Simulation summary

Task: estimate the PBEsol+DMFT result for tetragonal Al<sub>4</sub>Rh<sub>2</sub>Mn (space group No. 123).
Answer: long-time d-shell moment in the paramagnet (maximum over sites) 2.011 μ_B and largest instantaneous d-electron local moment 2.610 μ_B

Task: estimate the AM05 result for orthorhombic CoIr<sub>5</sub> (space group No. 38) (up-down-up-down spin configuration).
Answer: theoretical band gap 0.00 eV

Q: What does DD-RSH-CAM give for NaBaTiBiO6 (space group F-43m) (-1% biaxial strain in the (001) plane)?
A: The theoretical smallest direct gap is 3.351 eV.

Q: What does MACE-MPA-0 (machine-learned potential) give for rhombohedral CdCaC<sub>2</sub>O<sub>6</sub> (space group No. 148)?
A: The ΔH<sub>f</sub> is -1.99 eV per atom.

Task: estimate the PET-OMat-S (machine-learned potential) result for monoclinic Sn<sub>4</sub>Cu<sub>2</sub>Co (space group No. 12) (remark: without LO-TO splitting).
Answer: maximum zone-center phonon frequency (no LO-TO splitting) 243 1/cm

Task: estimate the HSE result for paramontroseite vanadium(IV) oxide (+2% uniaxial deformation along [001]) (remark: doubtful).
Answer: theoretical band gap 0.81 eV
As measured, unstrained VO2 (phase not stated) has a band gap of 0.67 eV (semiconducting state, below transition).

Task: estimate the HSE result for zinc-blende CdS (space group F-43m) (+3% uniaxial strain along [110]).
Answer: density 4.670 g/cm3, average distance from each atom to its closest neighbor 2.551 Å, shortest center-to-vertex distance in the S coordination polyhedron 2.551 Å, longest S bond length in the first coordination shell 2.562 Å and mean strain normal to the load axis -1.078 %
In experiments on unstrained CdS (cubic, F-43m), the density is 4.82 g/cm³.

Q: What does HSE06+D3(BJ) give for CCl2F2 (space group Fdd2)?
A: The theoretical band gap is 7.45 eV.

Q: What does GGA-PBEsol give for rhombohedral Al<sub>2</sub>In<sub>3</sub>P<sub>5</sub> (space group No. 160)?
A: The ΔH<sub>f</sub> is -0.33 eV per atom.

Q: What does PET-MAD-S 1.6 (machine-learned potential) give for high-pressure clinoenstatite (magnesium metasilicate) (space group No. 15) ((100) in-plane biaxial strain of +1%)?
A: The mean atomic volume is 10.2 Å³ per atom.
In experiments on unstrained MgSiO3 (Pbca), the volume is 10.39 Å³/atom (diffraction).

Q: What does r²SCAN+D3(BJ) give for triclinic C<sub>14</sub>H<sub>12</sub>N<sub>2</sub>S<sub>4</sub> (space group No. 2) (at 8 gigapascals)?
A: The theoretical band gap is 0.57 eV.

Q: What does GGA-PBEsol give for tetragonal InAu<sub>8</sub> (space group No. 139)?
A: The mean atomic volume is 17.4 Å³ per atom.